Computed values

Calculations on NaLiH₄O₂BrI (Pm) with HSE06 yield a computed smallest direct gap of 4.885 eV.
Calculations on Al₅P₂AsSb₂ (I-4m2) with r2SCAN+SOC yield a computed smallest direct gap of 0.956 eV.
With HSE06, we obtain for GaAl2Sb3 (C2221) a computed smallest direct gap of 1.560 eV.
With HSE06, we obtain for LaYMo₂N₆ (lanthanum yttrium molybdenum nitride) (Pm) (-2.4% uniaxial strain along [001]) a computed smallest direct gap of 2.334 eV.
With AM05, we obtain for Mg2Ga3AlO8 (R3m) (-2.25% biaxial strain in the (0001) plane) a computed smallest direct gap of 3.453 eV.
With HSE06, we obtain for NaAuBaSe₂ (sodium gold barium selenide) (P2/c) (on the lattice of NaAuPbSe2) a computed smallest direct gap of 3.292 eV.
With LDA, we obtain for Sn₂ZrS₂Se₄ (P-3m1) a computed smallest direct gap of 0.803 eV.
With HSE06, we obtain for Ba₃Lu₂Se₆ (barium lutetium selenide) (I4/mmm) a computed smallest direct gap of 1.996 eV and a directionally averaged hole effective mass (harmonic mean) of 0.518 mₑ.
Calculations on B5N4As (I-4) (on the lattice of B5N4P) with GFN1-xTB (tight binding) yield a computed smallest direct gap of 6.610 eV.
With HSE06+D3(BJ), we obtain for 1T-SnSe2 (P-3m1) (+4.5% uniaxial strain along [11-20]) a computed smallest direct gap of 1.449 eV, a strain-induced change in total energy of 14.66 meV/atom and a uniaxial stress σ (positive in tension) of 4.020 GPa. Measurements on unstrained SnSe2 (CdI2 type, P-3m1) find a smallest direct gap of 1.62 eV (single crystal, 300 K, forbidden direct transitions, optical absorption edge).
Calculations on LaPO₃ (R3m) (on the lattice of LaAsO3) with HSE06 yield a computed smallest direct gap of 4.637 eV.
With LDA, we obtain for In₅AlP₄As₂ (P3m1) (+2.4% biaxial strain in the (0001) plane, other dimensions held) (remark: doubtful: the gap is so narrow that the bands may be crossed or inverted) a computed smallest direct gap of 0.058 eV.
Calculations on GaAl₂N₃ (gallium aluminum nitride) (I-4m2) (at 3 GPa) with RS-DDH yield a computed smallest direct gap of 5.071 eV. As measured, GaAl2N3 (alloy, P63mc) has a band gap of 4.87 eV (film, optical transmittance and reflectance).
With HSE06, we obtain for Al₄AsSb₃ (P-4m2) (-2% uniaxial strain along [100]) a computed smallest direct gap of 1.438 eV.
With HSE06, we obtain for AlB4P3As2 (R3m) (at 3 GPa) a computed smallest direct gap of 2.428 eV.
With HSE06, we obtain for CaCd₂ZnSe₄ (calcium cadmium zinc selenide) (R3m) (at 4 GPa) a computed smallest direct gap of 1.878 eV.
With HISS+SOC, we obtain for GaAl₃AsSb₃ (P3m1) a computed smallest direct gap of 0.259 eV.
With HISS+SOC, we obtain for Ba₂Ag₂SeTeF₂ (P4mm) a computed smallest direct gap of 2.357 eV.
Calculations on Al₃BN₂P₂ (P-4m2) (+2.4% biaxial strain in the (001) plane) with GW (G0W0@PBE) yield a computed smallest direct gap of 1.619 eV.
With HSE06, we obtain for Ca₄PNBr₂ (P2/m) a computed smallest direct gap of 2.187 eV.
With evGW0@r2SCAN, we obtain for bismuthinite (Bi₂S₃) (Pnma) (+1.5% biaxial strain in the (100) plane) a computed smallest direct gap of 1.986 eV. In the lab, Bi2S3 (Pnma) shows a smallest direct gap of 1.7 eV (electrodeposited film).
Calculations on SrS₃ (strontium sulfide) (P-42₁m) with DD-r2SCANH yield a computed smallest direct gap of 2.948 eV.
Calculations on SnSi3 (R-3m) (-1.5% biaxial strain in the (0001) plane) with HSE06 yield a computed smallest direct gap of 1.104 eV.
Calculations on Zn3MoO6 (R3) with RS-DDH yield a computed smallest direct gap of 3.436 eV.
Calculations on B₃As₂Sb (P3m1) (-0.75% biaxial strain in the (10-10) plane) with GW (G0W0@r2SCAN) yield a computed smallest direct gap of 2.329 eV.
With PBE0, we obtain for ZnAl₂SnO₆ (zinc aluminum tin oxide) (P-3m1) a computed smallest direct gap of 1.265 eV.
With DD-PBE0, we obtain for LiPF₆ (Fm-3m) a computed smallest direct gap of 15.33 eV.
Calculations on GaAl₃As₄ (gallium aluminum arsenide) (P-43m) (+1.5% biaxial strain in the (001) plane) with PBEsol yield a computed smallest direct gap of 1.059 eV. In experiments on unstrained Ga0.25Al0.75As (alloy, F-43m), the smallest direct gap is 2.42 eV (300 K, Schottky barrier photoresponse).
Calculations on Sr2ZrTiO6 (C2/m) (+1.6% biaxial strain in the (001) plane) with HSE06 yield a computed smallest direct gap of 4.113 eV.
With HSE06, we obtain for α-ZnP₂ (P4₃2₁2) (-2.25% uniaxial strain along [001], other dimensions held) a computed smallest direct gap of 2.139 eV. In experiments on unstrained ZnP2 (P41212), the smallest direct gap is 2.46 eV (optical spectra).
Calculations on K2AgLiTeSe (I212121) with HSE06 yield a computed smallest direct gap of 2.078 eV, a G_Hill of 13.36 GPa, a Young's modulus (Voigt–Reuss–Hill average) of 33.81 GPa, an isotropic Poisson ratio (VRH) of 0.265, a longitudinal acoustic velocity (polycrystalline average) of 3.267 km/s and a transverse acoustic velocity vT in polycrystalline form of 1.847 km/s.
With HSE06, we obtain for InAlPSb (Pmc2₁) a computed smallest direct gap of 1.073 eV and a directionally averaged hole effective mass (harmonic mean) of 0.281 mₑ.